First-principles data

Ag2CdGeTe3S (space group Cm), ordered Cm structure with 67% unlike-atom pairs
functional: DFT-PBEsol
mean atomic volume: 28.7 Å³/atom

C9H7N5 (space group P-1), under 1.5 GPa pressure
functional: rVV10
mean atomic volume: 9.2 Å³/atom
experimental value: C9H7N5 (P-1) at ambient pressure: volume 10.68 Å³/atom (293 K, diffraction)